Simulation summary

Q: What does HSE12 give for K$_{2}$Li$_{2}$HfSe$_{4}$ (space group C2/m)?
A: The calculated band-gap energy is 2.19 eV.

Q: What does HSE06 hybrid DFT give for Al$_{5}$C$_{3}$N (space group P6$_{3}$mc) (uniaxially strained by +0.5% along [11$\bar{2}$0])?
A: The calculated band-gap energy is 1.68 eV.
In experiments on unstrained Al5C3N (alloy, P63/mmc), the band gap is 2.2 eV.

Task: estimate the HSE06 hybrid DFT result for In$_{4}$Al$_{3}$N$_{7}$ (space group R3m).
Answer: calculated band-gap energy 1.50 eV

Task: estimate the DFT (PBEsol) result for LiSrZnF$_{6}$ (space group P312) (ε$_{biax}$ = +1.5% in the (0001) plane).
Answer: calculated band-gap energy 0.00 eV